First-principles data

MnMgCs2Cl6 in I4/mmm, No. 139, substitutional Te on the Cl site, 1 in 18 / DFT (r2SCAN) (remark: doubtful: the run may have ended in a false, metastable or unconverged electronic or spin state) / lattice constant a: 7.234 Å / lattice constant c: 10.41 Å / mean distance from the doped site to its 2 nearest neighbours: 2.824 Å / change in volume per atom: 3.029 %
Y2IrPd3Ga4 in P-4m2, Zn substituting for Ga (site 2 of 3), 1 in 12 / DFT-PBEsol (remark: doubtful: it relaxed to a cell whose proportions differ from the given one's by over 8%) / density of states within about 0.4 eV of the Fermi level: 0.537 states/eV per atom
Bi2CuO4 in I4/mmm, (100) surface, 3.9 Å film / hybrid DFT (HSE06) / density of states within about 0.2 eV of the Fermi level: 0.125 states/eV per atom
LAO in C2/c, No. 15 / PBEsol+D3 / volume: 14.1 Å³/atom; vs expt.: LaAlO3 (Pm-3m): volume 11.08 Å³/atom (diffraction)
LaY2In3Te6 in C2/m, Cl substituting for Te (site 2 of 2), 1 in 18 / PET-OMat-S (machine-learned potential) / substitution energy: -0.93 eV
Ga5RhZr3 (10-10) surface in P-62m, No. 189, 22.9 Å film / PET-OMat-S (machine-learned potential) / surface energy: 1.38 J/m2
NbTaSi, film, in (110) orientation,, about 9 Å thick ({112} on the underlying tetragonal axes) / DFT (r2SCAN) / work function: 3.91 eV
TaHf3Sc4N8 in R-3m, No. 166, substitutional Zr on the Hf site, 1 in 6 / DFT (r2SCAN) (remark: doubtful) / substitution energy: 0.04 eV